Calculations on FeCl2 (R-3m) (biaxial ε∥ = +0.75%, (0001) plane) with rev-vdW-DF2 yield a V/N of 20.5 Å^3/atom. As measured, unstrained FeCl2 (R-3m) has a volume of 21.91 Å³/atom (diffraction). Calculations on wurtzite GaN (P63mc) with DFT (r2SCAN) yield a V/N of 11.4 Å^3/atom. Measurements on it find a volume of 11.52 Å³/atom (diffraction). With SevenNet-l3i5 (machine-learned potential), we obtain for PtNi3GeSi3 (Pm) (under uniaxial strain of -3% in the [100] direction) a V/N of 13.2 Å^3/atom. Calculations on PbVN2 (R-3m) (at 8 GPa) with DFT (PBEsol) yield a V/N of 11.9 Å^3/atom.